Computed values

With HSE06, we obtain for Li4Ge5O12 (P-1) a calculated VBM–CBM gap of 5.12 eV. With optB86b-vdW, we obtain for Ge2Se3 (P-31m, no. 162) a calculated VBM–CBM gap of 0.49 eV. In the lab, Ge2Se3 (amorphous) shows an optical gap of 1.8 eV. Calculations on Ag2KNbSe4 (Ama2, no. 40) with DD-RSH-CAM with spin-orbit coupling yield a calculated VBM–CBM gap of 2.74 eV. Calculations on magnesium thioaluminate (R-3m, no. 166) with HSE06+D3 yield a calculated VBM–CBM gap of 2.94 eV. In the lab, MgAl2S4 (Pnma) shows an optical gap of 4.33 eV (at 13 K, by optical absorption, on a single crystal). Calculations on monoclinic germanium monophosphide with r2SCAN+D4 yield a calculated VBM–CBM gap of 0.79 eV. When it is measured, the band gap is 0.9 eV. With an optimally tuned hybrid with spin-orbit coupling, we obtain for BaO3Zn2 (Immm, no. 71) a calculated VBM–CBM gap of 3.74 eV. With HSE06, we obtain for Ge4SeTe3 (R3m, no. 160) a calculated VBM–CBM gap of 0.48 eV. Calculations on distrontium germanide (Fm-3m, no. 225) with HSE06 yield a calculated VBM–CBM gap of 0.76 eV. Calculations on Cd2Se3TeZn2 (C2, no. 5) with G0W0 with spin-orbit coupling yield a calculated VBM–CBM gap of 1.84 eV. With r2SCAN+rVV10, we obtain for anti-bixbyite trimagnesium diphosphide a calculated VBM–CBM gap of 1.92 eV. Experiment gives it a band gap of 1.6 eV (approximate value). Calculations on GaInTe (P21/m, no. 11) with HSE06 yield a calculated VBM–CBM gap of 0.00 eV. With r2SCAN+rVV10, we obtain for Ge3Se4 (P212121, no. 19) a calculated VBM–CBM gap of 1.39 eV. With HSE06, we obtain for Mg2SSe (R-3m, no. 166) a calculated VBM–CBM gap of 2.91 eV. With r2SCAN, we obtain for Al4SiC4 (Pnma) a calculated VBM–CBM gap of 1.56 eV. In the lab, Al4SiC4 (hexagonal wurtzite-type Al4SiC4, P63mc) shows a band gap of 2.5 eV (phase modulated spectroscopic ellipsometry). With r2SCAN, we obtain for urusovite (AlAsCuO5) a calculated VBM–CBM gap of 1.86 eV. With an optimally tuned hybrid with spin-orbit coupling, we obtain for GeO4Si (I-4, no. 82) a calculated VBM–CBM gap of 9.02 eV. Calculations on CsKS3Sn (C2/m, no. 12) with r2SCAN yield a calculated VBM–CBM gap of 2.77 eV. Calculations on CoAl6 (Cmcm) with r2SCAN yield a calculated VBM–CBM gap of 0.00 eV. With r2SCAN+rVV10, we obtain for As2BaO8Zn2 (P21/c, no. 14) a calculated VBM–CBM gap of 3.60 eV. With r2SCAN, we obtain for LaFeTeO6 (P-31c) a calculated VBM–CBM gap of 1.81 eV. Calculations on B3Ba3O9Sc (R-3, no. 148) with HSE06 yield a calculated VBM–CBM gap of 6.28 eV. Calculations on zircon-type hafnium orthosilicate with HSE06 yield a calculated VBM–CBM gap of 7.28 eV. Measurements on HfSiO4 (amorphous) find a band gap of 6.0 eV. Calculations on SrPd2Zn9 (I41/amd) with HSE06 yield a calculated VBM–CBM gap of 0.00 eV. With HSE06, we obtain for orthorhombic lanthanum rhodium oxide a calculated VBM–CBM gap of 2.14 eV. As measured, it has a band gap of 1.6 eV. Calculations on triclinic CuWO4 (P-1) with r2SCAN+U yield a calculated VBM–CBM gap of 2.13 eV. In the lab, CuWO4 (P-1) shows a band gap of 2.25 eV. With HSE06, we obtain for LiPrO2 (P21/c) (remark: 4f levels left out) a calculated VBM–CBM gap of 4.96 eV. Calculations on Ag2CdGa2S8Zn3 (P1, no. 1) with an optimally tuned hybrid with spin-orbit coupling yield a calculated VBM–CBM gap of 3.18 eV. With HSE06, we obtain for Ba12FeO28Ru3 (P1, no. 1) a calculated VBM–CBM gap of 0.33 eV. Calculations on N48RuW7Zr24 (Cm, no. 8) with HSE06 yield a calculated VBM–CBM gap of 1.68 eV. With HSE06, we obtain for monoclinic F6KRb2Y a calculated VBM–CBM gap of 8.52 eV. With r2SCANh, we obtain for Au7GaO32Sr20 (I-42m, no. 121) a calculated VBM–CBM gap of 2.79 eV. Calculations on yttrium orthoborate (Cmcm, no. 63) with HSE06 yield a calculated VBM–CBM gap of 7.11 eV.